1. ecandrewsite (zinc metatitanate), temperature: 300: r2SCAN+U r2SCAN+U Boltzmann-transport lattice thermal conductivity κl along the highest-κ direction at 300 K 6.75 W m⁻¹ K⁻¹, κl,avg (300 K, isotopically pure, BTE, r²SCAN+U) 6.41 W m⁻¹ K⁻¹, four-phonon contribution to the total scattering rate of heat-carrying phonons at 300 K (BTE, r2SCAN+U) 11.8 %, Λ50 (r2SCAN+U phonon BTE, 300 K) 36.5 nm, BTE-calculated LTC along the a axis at 300 K using r2SCAN+U 6.75 W m⁻¹ K⁻¹, r2SCAN+U phonon thermal conductivity in the b direction at 300 K from the Boltzmann transport equation 6.75 W m⁻¹ K⁻¹
2. DyNiBi (F-43m): hybrid DFT (HSE06) (remark: 4f levels left out) calculated band gap 0.31 eV
3. Sr3Ge4O12 (Im-3m): DFT (r2SCAN) mass density 5.72 g/cc, ΔE vs. competing phases 239 meV/atom, E_coh 4.94 eV/atom, DOS(EF) 0.34 per eV per atom
4. Ge3TeSe2 (P3m1, No. 156): strained cells' levels (r2SCAN, without spin-orbit coupling) hole deformation potential Ξh 3.8 eV
5. Bi3InS6 (R3m): r2SCAN+rVV10 κ-weighted median phonon MFP (r2SCAN, BTE, 300 K) 17.9 nm, isotopically pure average lattice thermal conductivity at 300 K (r2SCAN, BTE) 1.38 W m⁻¹ K⁻¹, Γ_4ph/Γ_total of heat-carrying phonons at 300 K (r2SCAN, BTE) 18.2 %, lattice thermal conductivity along the most conductive direction at 300 K (BTE, r2SCAN) 1.80 W m⁻¹ K⁻¹
6. La3Os (Pnma, No. 62): anisotropic Eliashberg theory in r2SCAN superconducting transition temperature from anisotropic Eliashberg theory with the r2SCAN functional 6.2 K
7. Nb3Te (Pm-3n, No. 223): the Boltzmann equation for a metal (on r2SCAN's electron-phonon coupling, with PBEsol's spin-orbit correction) 300 K mean free path of conduction electrons 4.0 nm, phonon contribution to the electrical resistivity at 300 K 35.18 uOhm cm, 300 K resistivity of 8-nm-wide square nanowires from r2SCAN, corrected for spin-orbit interaction where applicable 53.9 uOhm cm, Drude relaxation time at 300 K (r2SCAN, with any spin-orbit correction) 6.8 fs, r2SCAN electrical resistivity anisotropy ratio (max/min, including any SOC correction) 1.00, phonon-limited resistivity at 300 K along the most conductive direction (r2SCAN, with any spin-orbit correction) 35.18 uOhm cm
8. NaAgGa2O4 (I-4), (110) surface: DFT (r2SCAN) specific surface energy 1.20 J m⁻²
9. Sc2Mg3Os (P4/mmm): the Boltzmann equation for a metal (r2SCAN, scaled by Ziman's formula, with PBEsol's spin-orbit correction) electrical resistivity due to phonon scattering at 77 K in the Ziman approximation, using r2SCAN with any correction for spin-orbit interaction 1.32 uOhm cm
10. Ir3Cu (211) (Pm-3m, No. 221): DFT (r2SCAN) vacuum work function 5.19 eV
11. Y2Mg3Zn3 (R3m, No. 160): DFT (r2SCAN) volume 20.6 Å³ per atom
12. BaCuSiTe3 (Pc, No. 7): hybrid DFT (HSE06) total magnetic moment per atom 0.00 μ_B/atom
13. Sr3SiO (Pnma): r2SCAN+rVV10 volume 25.4 Å³ per atom; vs experiment: volume 25.54 Å³/atom (diffraction)
14. HfNb2Mo (F-43m, No. 216): DFT (r2SCAN) ΔHf 0.04 eV/atom
15. Sc2GeSe (R-3m, No. 166): isotropic Eliashberg theory in r2SCAN superconducting Tc within the isotropic approximation to Eliashberg theory 0.0 K
16. TaW (Fd-3m): r2SCAN, with independent particles k_film(193 nm) 3.56, n (film, λ = 193 nm) 1.63, thickness for OD 3 at 193 nm 29 nm
17. Ag2GaAlO4 (P-3m1, No. 164): a model fitted to full electron-phonon transport (PBEsol, on bands fitted to HSE06's) maximum p-type power factor (direction-averaged, from a model fitted to full matrix elements) 26 μW/(cm K²)
18. K2ZnGeTe4 (I-42m): MPB, on r2SCAN with the gap of HSE06 (remark: the shortest wavelength that was tried) shortest wavelength with anomalous dispersion in a waveguide 1238 nm
19. Ba3Ta2O7 (I4/mmm, No. 139): DFT (r2SCAN) modulus of rigidity 71 GPa, elastic modulus 183 GPa
20. La3Mn4Sn4 (011) (Immm, No. 71): DFT (r2SCAN) vacuum work function 3.06 eV
21. R-niobia (C2/m, No. 12): r2SCAN0 calculated band gap 4.92 eV; vs experiment: Nb2O5 (phase not stated): band gap 3.4 eV (n-type)
22. YSn2 (Cmcm), (021) surface: DFT (r2SCAN) specific surface energy 0.89 J m⁻²
23. W3Ni2N (P4132, No. 213): DFT (r2SCAN) volume 12.1 Å³ per atom
24. Mg5Se4S (Immm, No. 71): a photodiode's simulation (drift-diffusion, with HSE06's gap and AMSET on r2SCAN's bands) photodiode 3 dB bandwidth 1.99 GHz, bandwidth-efficiency product (BEP) 0.13 GHz, saturation current density J_sat 476.4 A/cm², QE at 355 nm 7 %
25. Bi2Sb2Te3 (R-3m, No. 166): r2SCAN+rVV10 modulus of rigidity 20 GPa, elastic modulus 51 GPa
26. AgCuCdGeSe4 (I-4): HSE06+D3 calculated lowest direct bandgap 0.95 eV, calculated band gap including spin-orbit coupling 0.86 eV, mass density 5.87 g/cc, ΔE vs. competing phases 12 meV/atom
27. Lu2CdSe4 (Fd-3m, No. 227): DFT (r2SCAN) ΔHf -1.72 eV/atom
28. MgSb2Se4 (R-3m, No. 166): AMSET (on HSE06's bands) electron mobility in the photodiode 172.7 cm²/(V s), photodiode hole mobility μh 38.8 cm²/(V s)
29. CaRh2O4 (Pnma, No. 62): r2SCANh total magnetic moment per atom 0.00 μ_B/atom
30. CdAlAsSe (R3m), temperature: 300: Boltzmann equation in PBEsol average lattice thermal conductivity at 300 K from the Boltzmann transport equation (PBEsol) 9.90 W m⁻¹ K⁻¹, lattice thermal conductivity along the least conductive direction at 300 K (BTE, PBEsol) 8.07 W m⁻¹ K⁻¹, max/min anisotropy ratio of κ_lat at 300 K from Boltzmann transport calculations using the PBEsol functional 1.34, PBEsol-BTE average phonon linewidth normalized by frequency at 300 K 1.06 %, relative contribution of phonon coherences to the lattice thermal conductivity at 300 K (BTE, PBEsol) 0.56 %
31. Ca6TiO8 (Fm-3m, No. 225): r2SCAN, harmonic upper limit of the r2SCAN phonon spectrum 614 cm-1, lowest cell-doubling phonon frequency (r2SCAN, negative if imaginary) 111 cm-1, ratio of the frequencies just above and just below the lowest phonon gap in r2SCAN (1 for a gapless spectrum) 1, r2SCAN harmonic volumetric specific heat at 298 K 2.412 MJ/(m³·K)
32. Zr3Ag4Zn2 (Cccm), (101) surface: r2SCAN+rVV10 specific surface energy 1.73 J m⁻²